DFT results

At the SevenNet-0+D3(BJ) (machine-learned potential) level, Cu2InAlO4 in C2/m (-1% uniaxial strain along [100]) shows a V/N of 11.9 Å^3/atom.

In experiments on unstrained CsPbBr3 (Pnma), the hole mass is 0.24 m_e (single crystal, angle-resolved photoelectron spectroscopy). At the r2SCAN level, orthorhombic CsPbBr₃ in Pnma, orthorhombic (-1% strain applied along the [100] axis) shows a hole conductivity effective mass (directional harmonic mean) of 1.553 m₀, an E_strain of 0.191 meV/atom and a uniaxial stress σ (positive in tension) of -0.136 GPa.